Computed values

Ag2TiAl (P4mm, #99), (001) slab, slab: large | DFT-r2SCAN | adsorption energy of O by r2SCAN 0.88 eV
Be2AlSbTe2 (Cmc2_1, #36) | r2SCAN+rVV10 | volume 24.6 Å³ per atom
pyrite-type RhTe2 | r2SCAN+rVV10 | net moment 0.00 μB per atom
Ti2TaMnCo4 (P4/mmm, #123) | DFT-r2SCAN | largest atomic moment 3.60 μB | magnetisation 0.85 T | size of the spin polarisation at Fermi level 74 % | lead of parallel spins over the best other order 43 meV per magnetic atom
KGa3Ge (I4mm, #107) | r2SCAN+rVV10 | net moment 0.00 μB per atom
Zr5Cu16Zn3 (P-43m) | DFT-r2SCAN | shear modulus 52 GPa | Young's modulus 139 GPa
SrMgSi4O10 (P4/ncc, #130) | DFT-r2SCAN | computed band gap 5.11 eV
SrAgTeF (P4/nmm, #129), H_i defect | the study of a defect (r2SCAN+rVV10, against HSE06's band edges) | defect's formation energy in mid-gap, under the growth that favours it 2.31 eV | formation energy of interstitial H⁺ at the valence-band top 1.28 eV
Ti3W2C4N (P6_3mc, #186), (10-10) slab | RPBE | adsorption energy of whole N2 in RPBE -0.89 eV
Ca2Hg5Cd5O10(OH)2Cl2 (R3m) | HSE06+D3 | computed band gap 2.40 eV
CuGa3Se5 (C222, #21), v_Cu^{×} defect, Cu-rich limit | r2SCAN+rVV10 | defect formation energy 0.76 eV
Ni3CuZn4 (I4/mmm), (101) surface, slab: large | the study of adsorption in HSE06+D4 (starting from r2SCAN's structures) | adsorption energy of H by HSE06+D4 -0.78 eV | adsorption energy of CH3 by HSE06+D4 0.37 eV | adsorption energy of H less that of CH3 by HSE06+D4 -1.15 eV
TaCoIr2 (P4/mmm, #123) | DFT-r2SCAN | volume 14.1 Å³ per atom
PbCuZn7Co15S32 (R3m, #160) | DFT-HSE06 | computed band gap 1.06 eV
alpha-Zn3V2O8 | GW (G0W0@r2SCAN) | computed band gap 4.70 eV [measured: band gap 2.96 eV (powder, UV-vis absorption edge with integrating sphere)]
TaO(AsO4) (Pnma, #62) | DFT-r2SCAN | shear modulus 44 GPa | Young's modulus 119 GPa
HfHg (P4/nmm, #129), (001) slab, slab: large | DFT-r2SCAN | adsorption energy of O by r2SCAN 0.49 eV
Ta2BSb (Cmcm, #63) | DFT-r2SCAN | energy of formation -0.37 eV per atom
Bi14GeTcAs8S12 (P3m1, #156) | r2SCAN+rVV10 | density 7.31 g/cm³ | energy above competing phases 112 meV/atom | cohesive energy 3.18 eV/atom
BaZr4Ru2Bi2 (P4/mmm, #123) | DFT-r2SCAN | density 8.04 g/cm³ | energy above competing phases 81 meV/atom | cohesive energy 5.29 eV/atom | states at Fermi level 0.61 per eV per atom
Li2PtGa (F-43m) | DFT-r2SCAN | volume 13.6 Å³ per atom [measured: volume 13.97 Å³/atom (diffraction)]
W3Mo2O15 (Cc, #9) | r2SCAN+rVV10 | density 6.35 g/cm³ | energy above competing phases 13 meV/atom | cohesive energy 6.22 eV/atom
InTh5Te4 (P2/m, #10), (001) slab | the study of adsorption in HSE06+D4 (starting from r2SCAN+rVV10's structures) (remark: on one of two sides that nearly tie) | adsorption energy of C by HSE06+D4 2.84 eV
BaAlSi (P-6m2, #187) | DFT-r2SCAN | energy of formation -0.47 eV per atom